{"formula": "Ge1 O16 Si6 Sn1", "sg": "C2", "case": "neutral V_{O} (site 3 of 8), periodic cell with 24 atoms", "xc": "DFT (r2SCAN)", "calculated widest gap near the Fermi level [eV]": 4.402, "calculated gap between filled and empty levels [eV]": 4.402}
{"formula": "pyrite-type PdAs₂", "case": "(001)-oriented surface, film thickness 9.0 Å", "xc": "DFT (r2SCAN)", "work function [eV]": 5.09}
{"formula": "Ga3 Se1 Te2", "sg": "Cm", "case": "two-dimensional crystal, 2-layer-thick film", "xc": "r²SCAN+D3(BJ)", "calculated band gap [eV]": 1.64, "experimental value": "Ga3 Se1 Te2 (alloy, C2/m): band gap = 1.78 eV (nanostructure, room-temperature photoluminescence)"}
{"formula": "Al5 As12 Ga4 In3", "sg": "P1", "xc": "PET-OMat-S (machine-learned potential)", "formation energy [eV/atom]": -0.35}
{"formula": "In2 N5 Sc3", "sg": "C2/m", "case": "Ti_{Sc} (site 1 of 2), 1 of 9 replaced", "xc": "DFT-PBEsol", "remark": "doubtful", "net spin moment of the cell [μB]": 0.331, "largest spin moment on one atom [μB]": 0.131}
{"formula": "CdCl2", "sg": "R-3m", "xc": "HSE06@PBE", "calculated smallest direct gap [eV]": 5.012, "experimental value": "band gap = 6.4 eV (single crystal, near-normal-incidence reflectance)"}
{"formula": "AlPb2TaO6", "sg": "Pmm2", "case": "neutral O vacancy (site 2 of 5), 40-atom cell", "xc": "DFT-PBEsol", "remark": "doubtful", "net spin moment of the cell [μB]": 0.219, "largest spin moment on one atom [μB]": 0.006}
{"formula": "Ge1 N8 Si2 Sn3", "sg": "Pm", "xc": "DFT-PBE", "lattice constant a [Å]": 8.333, "lattice constant b [Å]": 3.208, "lattice constant c [Å]": 8.392}
{"formula": "Se1 Te1 V1", "sg": "P3̄m1", "case": "two-dimensional crystal, 2-layer-thick film", "xc": "rev-vdW-DF2", "mean distance to the nearest neighbour [Å]": 2.561, "height between the outermost atoms [Å]": 9.752, "mean spacing of the layers [Å]": 6.303}
{"formula": "As1 Sc1 Se2 Te1", "sg": "R3m", "xc": "PBE+D3(BJ)", "calculated band gap [eV]": 0.28}
{"formula": "gamma-InSe", "case": "As_{Se} (site 1 of 2), 1 of 14 replaced", "xc": "PBE+D3(BJ)", "substitution energy [eV]": 1.49}
{"formula": "zinc-blende CdSe", "sg": "F4̄3m", "case": "Mn_{Cd}, with 12.5% manganese", "xc": "DFT-PBEsol", "net spin moment of the cell [μB]": 5, "largest spin moment on one atom [μB]": 4.222}
{"formula": "Al1 Fe1", "sg": "Pm3̄m", "case": "(110)-oriented surface, film thickness 8.0 Å", "xc": "MEAM (force field)", "surface energy [J/m2]": 1.67}
{"formula": "Al2 Ni1", "sg": "Immm", "case": "(001)-oriented surface, film thickness 12.0 Å", "xc": "DFT (r2SCAN)", "work function [eV]": 4.17}
{"formula": "Ga1 P2 Sb1", "sg": "Ima2", "case": "(100)-oriented surface, film thickness 9.6 Å", "xc": "DFT-PBEsol", "mean distance to the nearest neighbour [Å]": 2.395, "distance between the film's outermost nuclei [Å]": 8.145, "shortest distance between two atoms [Å]": 2.315}
{"formula": "Hg1 Na2 O2", "sg": "I4/mmm", "case": "Li_{Na}, 1 of 10 replaced", "xc": "DFT-PBE", "lattice constant a [Å]": 3.438, "lattice constant c [Å]": 13.41, "mean distance from the doped site to its 5 nearest neighbours [Å]": 2.327, "change in volume per atom [%]": -2.344}
{"formula": "Al1 Fe2 W1", "sg": "Fm3̄m", "case": "(110)-oriented surface, film thickness 6.2 Å", "xc": "DFT (r2SCAN)", "remark": "not the ground state; doubtful: it includes the strain energy of another functional's geometry", "surface energy [J/m2]": 2.70}
{"formula": "Br1 I1 Pb1", "sg": "R3m", "case": "two-dimensional crystal, layer count 1", "xc": "vdW-DF-cx", "remark": "doubtful", "electron affinity [eV]": 4.15}
{"formula": "Cs3 Rb1 Se6", "sg": "Cm", "xc": "rSCAN", "remark": "doubtful: it includes the strain energy of another functional's geometry", "formation energy [eV/atom]": -0.93}
{"formula": "orthorhombic GeS", "case": "two-dimensional crystal, 4-layer-thick film", "xc": "HSE06@PBE", "ionization energy [eV]": 5.23, "experimental value": "GeS (orthorhombic layered, Pnma): ionisation energy = 5.74 eV (XPS)"}
{"formula": "Cd2 Se1 Te1", "sg": "P3m1", "case": "(112̄0)-oriented surface, film thickness 6.8 Å", "xc": "DFT (r2SCAN)", "calculated band gap [eV]": 2.03}
{"formula": "In2AlGaS6", "sg": "R3", "xc": "PET-OMAD-S (machine-learned potential)", "formation energy [eV/atom]": -0.68}
{"formula": "As3 In4 Sb1", "sg": "P4̄3m", "xc": "DFT (LDA)", "bulk modulus [GPa]": 56}
{"formula": "Hf1 Se1 Si1", "sg": "P4/nmm", "case": "(100)-oriented surface, film thickness 7.2 Å", "xc": "DFT (r2SCAN)", "electron affinity [eV]": 4.60}